| Compound | Space group | Case | Theory | Remark | Result | measured |
|---|---|---|---|---|---|---|
| In6P3As2Sb | P-4m2, no. 115 | - | PBEsol | - | formation energy -0.17 eV/atom | - |
| AuCu3OS | R3m, no. 160 | - | PBE | - | lowest optical phonon at the zone centre (negative if imaginary) 27.67 cm⁻¹ | - |
| NbTe2 | R3m, no. 160 | - | rev-vdW-DF2 | - | density of states within about 0.2 eV of the Fermi level 0.937 states/eV per atom; mean Fermi velocity 2.487 10⁵ m/s | - |
| Co3NiSi8 | I4/mmm | +1.5% uniaxial strain along [110] | PBE | - | lattice constant a 5.407 Å; lattice constant c 10.66 Å; density 4.906 g/cm³; mean distance to the nearest neighbour 2.320 Å; shortest distance from Co to its first shell of neighbours 2.317 Å; longest distance from Co to its first shell of neighbours 2.330 Å | - |
| HgZn5S4Se2 | Cm, no. 8 | +1% equibiaxial strain in (001) | r2SCAN | - | lattice constant a 20.72 Å; lattice constant b 3.943 Å; lattice constant c 6.415 Å; density 5.155 g/cm³; mean distance to the nearest neighbour 2.383 Å; shortest distance from Hg to its first shell of neighbours 2.529 Å | - |
| cubic SrTiO3 | Pm-3m | at 3 GPa | PBEsol | without LO-TO splitting | highest zone-center phonon frequency 551 cm-1 | SrTiO3 (cubic perovskite, Pm-3m) at ambient pressure: highest zone-centre phonon = 544 cm⁻¹ (single crystal, 300 K, infrared ellipsometry) |
| ZrSn3S8 | C2/m | +1% uniaxial strain along [010] | PBE0@PBE | doubtful: the k-points may have missed a band edge, or a crossing of bands | calculated band gap 1.56 eV | - |
| Zr2SnMoS8 | P2/m, no. 10 | - | rVV10 | - | mean distance from the S site to its 3 nearest neighbours 2.573 Å | - |
| ScCu2AlO4 | P-3m1, no. 164 | - | PBEsol | - | elastic constant C33 476.4 GPa; elastic constant C44 25.92 GPa; Poisson's ratio (Hill average) 0.342; longitudinal speed of sound in a polycrystal 6.968 km/s; transverse speed of sound in a polycrystal 3.415 km/s; elastic Debye temperature 509.2 K | - |
| TaNbC2 | P-6m2 | +0.8% biaxial strain in the (0001) plane | revPBE | - | density of states within about 0.2 eV of the Fermi level 0.442 states/eV per atom; mean Fermi velocity 6.114 10⁵ m/s; energy relative to the unstrained cell 2.693 meV/atom; mean in-plane stress, positive in tension 4.085 GPa | - |
| HfC | Fm-3m | on the lattice of TiC | PBE | - | density of states within about 0.2 eV of the Fermi level 0.123 states/eV per atom | - |
| rock-salt AgCl | - | in the NaCl lattice | PBE | without LO-TO splitting | highest zone-center phonon frequency 70 cm-1 | unstrained AgCl (Fm-3m): highest zone-centre phonon = 119 cm⁻¹ (25 K, far-infrared reflection) |